DFT results

1. AlKSTe (Pmm2, orthorhombic): PBE+D4 density of states within about 0.2 eV of the Fermi level 0.061 states/eV per atom
2. MoRe (R$\bar{3}$m, rhombohedral): PBE density of states within about 0.2 eV of the Fermi level 0.914 states/eV per atom, mean Fermi velocity 6.287 10⁵ m/s, energy relative to the Cmm2 structure 86.88 meV/atom
3. CeOTe (F-43m): SevenNet-0 (machine-learned potential) volume 25.1 Å³/atom
4. alpha-Al$_{2}$O$_{3}$, under an applied pressure of 10 GPa: PBEsol calculated smallest direct gap 6.495 eV; vs measured: Al2O3 (hR10, R-3c) at ambient pressure: band gap 8.7 eV (ceramic, >99% purity)
5. Ba$_{2}$FeO$_{6}$Ta (P4/mmm, tetragonal), under uniaxial strain of -1.5% in the [110] direction: r²SCAN (remark: not the ground state) lattice constant a 4.003 Å, lattice constant c 8.366 Å, density 7.527 g/cm³, mean distance to the nearest neighbour 2.143 Å, shortest distance from Ta to its first shell of neighbours 1.969 Å, longest distance from Ta to its first shell of neighbours 2.001 Å
6. Cd3SeTe2 (Imm2): Stillinger-Weber (force field) lowest optical phonon at the zone centre (negative if imaginary) 67.07 cm⁻¹
7. 2H-CuInO2 (P63/mmc): PET-MAD-S 1.6 (machine-learned potential) elastic constant C44 18.00 GPa, Poisson's ratio (Hill average) 0.374, longitudinal speed of sound in a polycrystal 5.348 km/s, transverse speed of sound in a polycrystal 2.396 km/s, elastic Debye temperature 336.8 K
8. Co$_{5}$Mo$_{3}$ (R32, rhombohedral), in the unit cell of W$_{5}$Mo$_{3}$: PBEsol net magnetic moment 0.50 μB/atom
9. Ca$_{7}$MnO$_{12}$Pt$_{2}$ (R32, rhombohedral): PBE+U lattice constant a 9.375 Å, lattice constant c 11.21 Å
10. AgF$_{3}$Zn (Pnma, orthorhombic): r²SCAN (remark: doubtful) lattice constant b 7.914 Å
11. PbSn$_{4}$Te$_{5}$ (I4/mmm, tetragonal), +3% strain along the [100] axis, no transverse cell relaxation: PBE (remark: doubtful: the gap is so narrow that the bands may be crossed or inverted) calculated smallest direct gap 0.223 eV
12. InN$_{2}$P (P3m1, trigonal), in the unit cell of InBN$_{2}$: r²SCAN calculated band gap 0.00 eV
13. MoTe$_{4}$W, sheet: RPBE electron affinity 3.51 eV
14. AlW$_{2}$ (P4$_{2}$/mnm, tetragonal), biaxially strained by +1% in the (110) plane: PBE lattice constant a 9.616 Å, lattice constant c 5.064 Å, density 14.00 g/cm³, mean distance to the nearest neighbour 2.578 Å, shortest distance from W to its first shell of neighbours 2.516 Å, longest distance from W to its first shell of neighbours 3.200 Å
15. CdHgSTe (R3m, rhombohedral), +2.25% shear deformation between [1$\bar{1}$00] and [0001]: PBEsol+D3 calculated band gap 0.00 eV
16. NW (P6$_{3}$mc, hexagonal), relaxed from P63mc: PBEsol volume 10.0 Å³/atom; vs measured: NW (P-6m2): volume 10.23 Å³/atom (diffraction)
17. In$_{2}$Ni (Fm$\bar{3}$m, cubic): PET-OMat-S (machine-learned potential) volume 20.2 Å³/atom
18. fcc Ru: LDA volume 13.2 Å³/atom; vs measured: Ru (P63/mmc): volume 13.57 Å³/atom (diffraction)
19. Au$_{3}$Cu$_{5}$Sn$_{8}$ (Pm, monoclinic): r²SCAN+SOC calculated band gap 0.00 eV
20. C$_{5}$Si$_{4}$Sn (R3m, rhombohedral), under uniaxial strain of -0.8% in the [0001] direction: MACE-MPA-0 (machine-learned potential) energy relative to the unstrained cell 0.958 meV/atom, uniaxial stress, positive in tension -3.325 GPa
21. F$_{3}$PY$_{2}$ (Cmmm, orthorhombic): PET-MAD-S 1.6 (machine-learned potential) volume 24.0 Å³/atom
22. CrNbC2 (R-3m): AM05 net magnetic moment 0.39 μB/atom
23. FeCo3B4 (Pm): PBEsol formation energy -0.45 eV/atom
24. Ge$_{3}$S$_{4}$Sn (C2/m, monoclinic): LDA volume 19.9 Å³/atom